First-principles data

DFT (PBEsol) gives HfWN2 in P-6m2 (+2.4% uniaxial strain along [0001]) a lattice constant a of 2.906 Å, a lattice constant c of 5.992 Å, a density of 14.79 g/cm³, a mean distance to the nearest neighbour of 2.200 Å, a shortest distance from W to its first shell of neighbours of 2.147 Å and a longest distance from W to its first shell of neighbours of 2.147 Å.

MACE-MPA-0 (machine-learned potential) gives YScGa2O6 in P21/c an energy of formation of -2.71 eV per atom.

DFT (PBEsol) gives Zr$_{3}$CN$_{2}$ in Immm, no. 71 (+2% [001] uniaxial strain) a longest distance from N to its first shell of neighbours of 2.332 Å and a mean transverse strain of -0.452 %.

DFT (PBE) gives LuLaRu6Sn4 in P6/mmm (at 3 GPa) (remark: doubtful) a density of states within about 0.4 eV of the Fermi level of 1.052 states/eV per atom.

DFT (PBEsol) predicts that BiAuSe$_{2}$ in P3m1, no. 156 has a lattice constant a of 4.320 Å, a lattice constant c of 7.092 Å, a density of 8.170 g/cm³, a mean distance to the nearest neighbour of 2.699 Å, a shortest distance from Bi to its first shell of neighbours of 2.872 Å and a longest distance from Bi to its first shell of neighbours of 2.876 Å.

PBE+D3(BJ) gives SnHfS$_{4}$ in P2/m, no. 10 (+1.5% (100) biaxial strain) an energy relative to the unstrained cell of 3.945 meV/atom and a mean in-plane stress, positive in tension of 1.965 GPa.

DFT (PBEsol) predicts that AlYO$_{3}$ in R32, no. 155 (ε = -3% along [0001], all other strain components zero) has a mean electron mass of 0.50 electron masses.

revPBE+D3(BJ) predicts that matlockite PbFCl in P4/nmm has a volume of 20.9 Å³ per atom. In the lab, it shows a volume of 20.40 Å³/atom (diffraction).

PBE+U predicts that Ag2TiCrO4 in Imma has a volume of 12.7 Å³ per atom.

PW91 gives WN in F$\bar{4}$3m, no. 216 a volume of 12.7 Å³ per atom. Measurements on WN (P-6m2) find a volume of 10.23 Å³/atom (diffraction).

DFT-LDA gives PbTe in Fm$\bar{3}$m, no. 225 a density of 8.561 g/cm³, a mean distance to the nearest neighbour of 3.190 Å, a lattice constant a of 6.381 Å and a mean distance from the Te site to its 6 nearest neighbours of 3.190 Å. When PbTe (Fm-3m) is measured, the density is 8242 kg/m³, or 8.242 g/cm³ (cubic, 300 K) and a = 6.452 Å (cubic, 298 K).

GFN1-xTB (tight binding) predicts that ordered W$_{0.5}$Mo$_{0.5}$Se$_{2}$ in P$\bar{6}$m2, no. 187 ((0001) biaxial strain, ε$_{∥}$ = +2%, ε$_{⊥}$ = 0) (remark: doubtful: it relaxed to a cell whose proportions differ from the given one's by over 8%) has a lowest optical phonon at the zone centre (negative if imaginary) of 16.73 cm⁻¹.

r²SCAN+rVV10 predicts that GaBAsP in R3m, no. 160 (-0.75% [1$\bar{1}$00] uniaxial strain) has a mean transverse strain of 0.134 %.

MACE-MPA-0 (machine-learned potential) gives Pb2ZrTiO6 in Pmm2 (+1% biaxial strain in the (001) plane) (remark: without LO-TO splitting) a top optical phonon of 724 cm⁻¹.

DFT-LDA predicts that a two-dimensional (2D) nanosheet of Bi$_{3}$Sb$_{3}$SeS$_{2}$Te$_{6}$ (both in-plane lattice constants changed by +1.6%) has a mean distance to the nearest neighbour of 2.917 Å, a height between the outermost atoms of 7.167 Å, a shortest distance from Sb to its first shell of neighbours of 2.973 Å and a longest distance from Sb to its first shell of neighbours of 3.134 Å.

r2SCAN meta-GGA predicts that CoTiLa$_{2}$S$_{6}$ in Fm$\bar{3}$m, no. 225 (remark: doubtful) has a density of states within about 0.2 eV of the Fermi level of 0.141 states/eV per atom, a spin polarisation near the Fermi level of 94.08 % and a largest spin moment on one atom of 0.832 μB.